Simulation summary

normal spinel MgAl2O4; AFQMC on the volume (with the RPA's size correction); auxiliary-field QMC bulk modulus B: 212.1 GPa; AFQMC equilibrium volume: 9.51 Å3/atom; AFQMC volume correction: 0.7 %; vs experimental value: bulk modulus = 193 GPa (normal spinel, literature compression study), volume = 9.42 Å³/atom (diffraction)
MgZrN2 [I41/amd]; AFQMC on the volume (with the RPA's size correction); auxiliary-field QMC bulk modulus B: 189.7 GPa; AFQMC equilibrium volume: 11.41 Å3/atom; AFQMC volume correction: -0.3 %
Mg2SiO4 [P-3m1]; AFQMC on the volume (with the RPA's size correction); auxiliary-field QMC bulk modulus B: 120.6 GPa; AFQMC equilibrium volume: 10.49 Å3/atom; AFQMC volume correction: 0.7 %; vs experimental value: Mg2SiO4 (Pnma): volume = 10.33 Å³/atom (298 K, diffraction); Mg2SiO4 (orthorhombic): bulk modulus = 129 GPa (single crystal, adiabatic, ultrasonic)
ZnSc2O4 [Fd-3m]; AFQMC on the volume (with the RPA's size correction); auxiliary-field QMC bulk modulus B: 175 GPa; AFQMC equilibrium volume: 11.92 Å3/atom; AFQMC volume correction: 0.4 %
orthorhombic MgSnN2; AFQMC on the volume (with the RPA's size correction); auxiliary-field QMC bulk modulus B: 131.2 GPa; AFQMC equilibrium volume: 13.91 Å3/atom; AFQMC volume correction: -0.1 %
Be2Si2AsP3 [C2]; AFQMC on the volume (with the RPA's size correction); auxiliary-field QMC bulk modulus B: 98.9 GPa; AFQMC equilibrium volume: 17.10 Å3/atom; AFQMC volume correction: -0.7 %
cadmium thiogallate (CdGa2S4); AFQMC on the volume (with the RPA's size correction); auxiliary-field QMC bulk modulus B: 48.3 GPa; AFQMC equilibrium volume: 22.30 Å3/atom; AFQMC volume correction: -2.4 %; vs experimental value: volume = 22.37 Å³/atom (diffraction)
CaCd2P2 [P-3m1]; AFQMC on the volume (with the RPA's size correction); auxiliary-field QMC bulk modulus B: 65.8 GPa; AFQMC equilibrium volume: 22.07 Å3/atom; AFQMC volume correction: -1.6 %; vs experimental value: volume = 22.28 Å³/atom (diffraction)
Mg2Ge3O8 [C2/m]; AFQMC on the volume (with the RPA's size correction and r2SCAN's curve); auxiliary-field QMC bulk modulus B: 160.5 GPa; AFQMC equilibrium volume: 10.35 Å3/atom
cubic antiperovskite Ca3PN; AFQMC on the volume (with the RPA's size correction and r2SCAN's curve); auxiliary-field QMC bulk modulus B: 66.1 GPa; AFQMC equilibrium volume: 20.95 Å3/atom; vs experimental value: volume = 21.16 Å³/atom (diffraction)
Na3OBr [Pm-3m]; AFQMC on the volume (with the RPA's size correction); auxiliary-field QMC bulk modulus B: 30.5 GPa; AFQMC equilibrium volume: 18.80 Å3/atom; AFQMC volume correction: 0.8 %; vs experimental value: bulk modulus = 58.6 GPa (cubic)
Rb2AlH4F [P4/mmm]; AFQMC on the volume (with the RPA's size correction and r2SCAN's curve); auxiliary-field QMC bulk modulus B: 22.6 GPa; AFQMC equilibrium volume: 17.30 Å3/atom
CdAsP [I212121]; AFQMC on the volume (with the RPA's size correction and r2SCAN's curve); auxiliary-field QMC bulk modulus B: 48 GPa; AFQMC equilibrium volume: 23.35 Å3/atom
CaY2Se2S2 [P2/m]; AFQMC on the volume (with the RPA's size correction and r2SCAN's curve); auxiliary-field QMC bulk modulus B: 49 GPa; AFQMC equilibrium volume: 26.59 Å3/atom
Ca3BiP [Pm-3m]; AFQMC on the volume (with the RPA's size correction); auxiliary-field QMC bulk modulus B: 42.2 GPa; AFQMC equilibrium volume: 31.63 Å3/atom; AFQMC volume correction: 1.2 %
wolframite-type ScNbO4 [P2/c]; AFQMC on the volume (with the RPA's size correction); auxiliary-field QMC bulk modulus B: 150.2 GPa; AFQMC equilibrium volume: 11.46 Å3/atom; AFQMC volume correction: -1.5 %
Mg3WN4 [Pmn21]; AFQMC on the volume (with the RPA's size correction); auxiliary-field QMC bulk modulus B: 116.9 GPa; AFQMC equilibrium volume: 12.91 Å3/atom; AFQMC volume correction: 0.5 %
perovskite KMgF3; AFQMC on the volume (with the RPA's size correction); auxiliary-field QMC bulk modulus B: 74.5 GPa; AFQMC equilibrium volume: 12.67 Å3/atom; AFQMC volume correction: 0.4 %; vs experimental value: bulk modulus = 75.6 GPa (perovskite, single crystal, 298 K, adiabatic, ultrasonic pulse), volume = 12.70 Å³/atom (diffraction)
scheelite-type CaZnF4; AFQMC on the volume (with the RPA's size correction); auxiliary-field QMC bulk modulus B: 76.2 GPa; AFQMC equilibrium volume: 12.70 Å3/atom; AFQMC volume correction: 2.0 %; vs experimental value: volume = 13.00 Å³/atom (diffraction)
Sr2OsH6 [Fm-3m]; AFQMC on the volume (with the RPA's size correction and r2SCAN's curve); auxiliary-field QMC bulk modulus B: 56.1 GPa; AFQMC equilibrium volume: 11.98 Å3/atom
Sr3PN [Pm-3m]; AFQMC on the volume (with the RPA's size correction); auxiliary-field QMC bulk modulus B: 55.4 GPa; AFQMC equilibrium volume: 25.62 Å3/atom; AFQMC volume correction: 0.7 %
Al2Se3 [Cc]; AFQMC on the volume (with the RPA's size correction and r2SCAN's curve); auxiliary-field QMC bulk modulus B: 35 GPa; AFQMC equilibrium volume: 24.72 Å3/atom; vs experimental value: volume = 24.63 Å³/atom (diffraction)
CaSeO3 [P21/c]; AFQMC on the volume (with the RPA's size correction); auxiliary-field QMC bulk modulus B: 63 GPa; AFQMC equilibrium volume: 14.01 Å3/atom; AFQMC volume correction: -1.1 %
CaY2Se4 [P2/m]; AFQMC on the volume (with the RPA's size correction and r2SCAN's curve); auxiliary-field QMC bulk modulus B: 44.3 GPa; AFQMC equilibrium volume: 27.91 Å3/atom
RaAlSi5O2N7 [P1]; AFQMC on the volume (with the RPA's size correction); auxiliary-field QMC bulk modulus B: 166.9 GPa; AFQMC equilibrium volume: 12.30 Å3/atom; AFQMC volume correction: 0.1 %
CaB2C6 [Fmm2]; AFQMC on the volume (with the RPA's size correction); auxiliary-field QMC bulk modulus B: 94.9 GPa; AFQMC equilibrium volume: 11.39 Å3/atom; AFQMC volume correction: -0.1 %
BaMgSbF [P4/nmm]; AFQMC on the volume (with the RPA's size correction); auxiliary-field QMC bulk modulus B: 41.7 GPa; AFQMC equilibrium volume: 25.68 Å3/atom; AFQMC volume correction: -1.6 %
CaPbF6 [Fm-3m]; AFQMC on the volume (with the RPA's size correction); auxiliary-field QMC bulk modulus B: 56.6 GPa; AFQMC equilibrium volume: 19.57 Å3/atom; AFQMC volume correction: -2.3 %
AgMg2GaTe4 [I-42m]; AFQMC on the volume (with the RPA's size correction); auxiliary-field QMC bulk modulus B: 41.2 GPa; AFQMC equilibrium volume: 31.83 Å3/atom; AFQMC volume correction: -1.3 %
MgGaAlTe4 [I-4]; AFQMC on the volume (with the RPA's size correction); auxiliary-field QMC bulk modulus B: 32.8 GPa; AFQMC equilibrium volume: 31.99 Å3/atom; AFQMC volume correction: -2.4 %
calcite-type AlBO3; AFQMC on the volume (with the RPA's size correction); auxiliary-field QMC bulk modulus B: 217 GPa; AFQMC equilibrium volume: 7.94 Å3/atom; AFQMC volume correction: 0.4 %; vs experimental value: bulk modulus = 207.2 GPa (synchrotron powder XRD in a diamond anvil cell at room temperature), volume = 7.91 Å³/atom (diffraction)
Ga2Te2Se [Imm2]; AFQMC on the volume (with the RPA's size correction and r2SCAN+rVV10's curve); auxiliary-field QMC bulk modulus B: 29.9 GPa; AFQMC equilibrium volume: 29.17 Å3/atom; vs experimental value: Ga2Te2Se (defect zincblende, aperiodic 2D vacancy structures, F-43m): bulk modulus = 38 GPa (powder, 300 K, high-pressure X-ray diffraction in diamond anvil cell)